First-principles data

When ordered ZrNiGe0.5Si1.5 (space group Pm) is calculated with RPBE (remark: doubtful: it includes the strain energy of another functional's geometry), the ΔH_f is -0.35 eV per atom.

We ran GGA-PBE on ordered Ga0.75Al0.25As (space group Amm2) (8 GPa) and found that its hole conductivity effective mass (directional harmonic mean) is 0.151 m0.

We ran GGA-PBEsol on ordered Hf0.5Zr0.5S2 (space group P21/c) and found that its density is 5.082 g cm⁻³, its average nearest-neighbor distance is 2.504 Å, its unit cell dimension a is 6.764 Å, its b is 6.257 Å, its c lattice constant is 6.762 Å and its lattice parameter β (conventional cell) is 114.7 deg.

When BaCd2P2 (space group P-3m1) (under biaxial strain of -0.5% in the (11-20) plane) is calculated with GGA-PBE, the unit cell dimension a is 4.438 Å, the c lattice constant is 7.563 Å, the density is 5.439 g cm⁻³, the average nearest-neighbor distance is 2.793 Å, the shortest Ba nearest-neighbour distance is 3.248 Å and the longest Ba–neighbour distance in the first coordination sphere is 3.258 Å. When unstrained BaCd2P2 (P-3m1) is measured, a = 4.402 Å (powder, Guinier X-ray diffraction).

When LaH2F (space group P6/mmm) is calculated with GGA-PBEsol, the ΔH_f is -1.65 eV per atom.

When Sn5ZnSSe5 (space group Pm) is calculated with GGA-PBEsol, the hole conductivity effective mass (directional harmonic mean) is 0.626 m0.

When Al2SeS (space group R3m) (+2.4% biaxial strain in the (0001) plane) is calculated with PBE0, the theoretical smallest direct gap is 3.401 eV.

We ran PET-OMat-S+D3(BJ) (machine-learned potential) on ordered Ga0.5Al0.5Bi (space group P-4m2) (+1% uniaxial deformation along [001]) (remark: without LO-TO splitting) and found that its highest Γ-point phonon frequency is 295 cm^-1.